HSEsol gives LuCd4O(BO3)3 (space group Cm) a calculated band gap of 3.73 eV.
PBE+D3 predicts that Cs5P5Se12 (space group P-4) has a volume of 32.7 Å³ per atom. As measured, Cs5P5Se12 (P-4) has a volume of 33.46 Å³/atom (292 K, diffraction).
DFT (PBEsol) gives rock salt tantalum carbide a volume of 10.9 Å³ per atom. Experiment gives it a volume of 11.04 Å³/atom (diffraction).
r2SCAN+D3 gives hcp Hf (space group P63/mmc) a bulk modulus of 113 GPa. As measured, it has a bulk modulus of 109 GPa (hcp).
revPBE predicts that rock salt cesium hydride has a formation energy of -0.11 eV per atom. Measurements on CsH (Fm-3m) find a formation enthalpy of -54.2 kJ/mol (rock-salt, 298 K).
HSEsol predicts that Ba4Ru3O10 (space group Cmce) has a calculated band gap of 1.58 eV.
rVV10 predicts that body-centered cubic vanadium has a spin moment of V of 0.00 μB.
hybrid DFT (HSE06) gives antifluorite sodium sulfide a calculated band gap of 3.47 eV.
r2SCAN+rVV10 gives GdFeO3-type YTiO3 a formation energy of -3.60 eV per atom.
PET-OMat (a learned potential that was trained on PBE), at its own relaxed structure and not DFT's predicts that NaCl-type strontium sulfide has a formation energy of -2.14 eV per atom. As measured, it has a formation enthalpy of -453 kJ/mol.
vdW-DF2 gives chromium aluminum carbide MAX phase (space group P6_3/mmc) a spin moment of Cr of 0.72 μB and a spin moment of C of 0.03 μB.
DFT (PBEsol) gives Ag7AsS6 (space group P213) a formation energy of -0.07 eV per atom. When it is measured, the formation enthalpy is -201 kJ/mol, or -0.149 eV per atom (by electromotive force measurements).
DFT (PBE) gives praseodymium dihydride (PrH2) (space group Fm-3m) a lattice constant a of 5.562 Å. When it is measured, a = 5.515 Å (face-centred cubic).
AM05 predicts that indium phosphide (InP) has a lattice constant a of 5.886 Å. Experimentally, it has a = 5.869 Å (sphalerite, 298 K).
r2SCAN+D4 gives yttrium platinum antimonide (YPtSb) (space group F-43m) a lattice constant a of 6.565 Å. Measurements on it find a = 6.532 Å (powder).
r2SCAN+D3 predicts that α-antimony tetroxide has a volume of 12.9 Å³ per atom. Experimentally, it has a volume of 12.90 Å³/atom (diffraction).
BEEF-vdW gives tausonite (strontium titanate) (remark: without LO-TO splitting) a highest zone-center phonon frequency of 504 cm⁻¹. When it is measured, the highest zone-centre phonon is 546 cm⁻¹ (cubic perovskite, earlier experimental reports).
RPA gives alpha-tantalum hemicarbide (at the r2SCAN geometry) a formation energy of -0.70 eV per atom. When it is measured, the formation enthalpy is -210 kJ/mol (298.15 K).
DFT (PBE) gives Cr2(SO4)3 (space group R-3) a spin moment of Cr of 2.38 μB.
rVV10 predicts that rock-salt LaTe (space group Fm-3m) has a lattice constant a of 6.543 Å. When it is measured, a = 6.429 Å (NaCl type).
RPBE gives rutile magnesium fluoride (remark: the highest of several in any direction) a LO phonon at Γ of 572 cm⁻¹.
revPBE gives cesium sulfate (Cs2SO4) (space group Pnma) (remark: the highest of several in any direction) a LO phonon at Γ of 1081 cm⁻¹.
HSEsol gives mercuric sulfate (HgSO4) (space group Pmn2_1) a calculated least direct gap of 3.86 eV.
DD-r2SCANH with spin-orbit coupling gives gamma-CuBr (space group F-43m) (on the r2SCAN structure) a calculated least direct gap of 2.63 eV. Measurements on it find a band gap of 2.94 eV (cubic, 300 K, direct).